DFT results

tetragonal silver indium selenide by BEEF-vdW -> enthalpy of formation -0.42 eV atom⁻¹; vs observed: formation enthalpy = -241.8 kJ/mol
Th7Rh3 (P6_3mc, No. 186) by revPBE -> enthalpy of formation -0.58 eV atom⁻¹; vs observed: formation enthalpy = -757.3 kJ/mol (hexagonal, 298 K)
green phase BaYb2CuO5 by r2SCAN meta-GGA -> enthalpy of formation -2.76 eV atom⁻¹
D024 HfPd3 (P6_3/mmc, No. 194) by DFT-LDA -> enthalpy of formation -0.92 eV atom⁻¹; vs observed: formation enthalpy = -354 kJ/mol
Ba6BiB3S12 (P2_1/c, No. 14) by HSE06, corrected for spin-orbit coupling -> enthalpy of formation -1.54 eV atom⁻¹
Eu3In2P4 (Pnnm, No. 58) by optB86b-vdW -> enthalpy of formation -0.92 eV atom⁻¹
NbSe3 (niobium triselenide) (P2_1/m, No. 11) by LAK -> enthalpy of formation -0.70 eV atom⁻¹
C14 ZrAl2 (P63/mmc) by BEEF-vdW, with its ensemble's spread -> enthalpy of formation -0.56 eV atom⁻¹; vs observed: formation enthalpy = -40.8 kcal/mol (298 K)
tetragonal Na3SbS4 (P-421c) by r2SCAN meta-GGA -> enthalpy of formation -0.94 eV atom⁻¹
cadmium thiogallate (CdGa2S4) by HSEsol -> enthalpy of formation -0.82 eV atom⁻¹
PdPb2 (I4/mcm, No. 140) by HSE06 hybrid DFT -> enthalpy of formation -0.29 eV atom⁻¹
TiBe12 (titanium beryllide) (I4/mmm, No. 139) by vdW-DF-cx -> enthalpy of formation -0.14 eV atom⁻¹
Na2Mg(CO3)2 (R-3, No. 148) by BEEF-vdW -> enthalpy of formation -1.91 eV atom⁻¹
Sc5Sn3 (P6_3/mcm, No. 193) by rVV10 -> enthalpy of formation -0.62 eV atom⁻¹
Rh2O3 (R-3c) by r²SCAN+D4 -> enthalpy of formation -0.91 eV atom⁻¹; vs observed: Rh2O3 (phase not stated): formation enthalpy = -383 kJ/mol (298 K)
olivine cadmium orthogermanate by r2SCAN meta-GGA -> enthalpy of formation -1.54 eV atom⁻¹
orthorhombic chrome carbide by revPBE -> enthalpy of formation -0.08 eV atom⁻¹; vs observed: formation enthalpy = -87.8 kJ/mol (orthorhombic, 298 K)
δ-molybdenum mononitride (P6_3mc, No. 186) by PBE+D3 -> enthalpy of formation -0.51 eV atom⁻¹; vs observed: MoN (phase not stated): formation enthalpy = -17 kcal/mol
FeAl (iron monoaluminide) (Pm-3m, No. 221) by vdW-DF2 -> enthalpy of formation -0.33 eV atom⁻¹; vs observed: formation enthalpy = -12.2 kcal/mol (B2)
Pb4Ga4GeS12 (P-42_1c, No. 114) by DFT-LDA -> enthalpy of formation -0.61 eV atom⁻¹
BiCu3S3 (P2_12_12_1, No. 19) by revPBE -> enthalpy of formation -0.18 eV atom⁻¹; vs observed: formation enthalpy = -209.9 kJ/mol (298 K, EMF)
antifluorite diberyllium boride by DFT (PBEsol) -> enthalpy of formation 0.05 eV atom⁻¹; vs observed: formation enthalpy = -16.7 kcal/mol (298 K)
EuZnGeS4 (Fddd, No. 70) by HSEsol -> enthalpy of formation -1.10 eV atom⁻¹
orthorhombic palladium monogermanide by optB86b-vdW -> enthalpy of formation -0.46 eV atom⁻¹
NaGe3P3 (Pmc2_1, No. 26) by OFR2 -> enthalpy of formation -0.19 eV atom⁻¹
BeBr2 (beryllium bromide) (Ibam, No. 72) by DFT (PBE) -> enthalpy of formation -1.04 eV atom⁻¹; vs observed: formation enthalpy = -356 kJ/mol (298 K)
LiNO3 (lithium nitrate) (R-3c, No. 167) by PET-MAD (a learned potential that was trained on r²SCAN), at its own relaxed structure and not DFT's -> enthalpy of formation -1.03 eV atom⁻¹; vs observed: formation enthalpy = -1.001 eV/atom (298.15 K, National Bureau of Standards evaluation of thermochemical measurements)
NH4Cl (P-43m) by vdW-DF2 -> enthalpy of formation -0.55 eV atom⁻¹; vs observed: NH4Cl (sal ammoniac, Pm-3m): formation enthalpy = -75.15 kcal/mol
Rb2AgVS4 (Fddd, No. 70) by revPBE -> enthalpy of formation -0.96 eV atom⁻¹
Cd4P2I3 (Pbca, No. 61) by vdW-DF-cx -> enthalpy of formation -0.32 eV atom⁻¹
Tl6SI4 (P4/mnc, No. 128) by PBE+D3 -> enthalpy of formation -0.57 eV atom⁻¹; vs observed: formation enthalpy = -595.1 kJ/mol (298 K, EMF)
magnetoplumbite-type strontium hexaferrite by DFT-LDA -> enthalpy of formation -1.65 eV atom⁻¹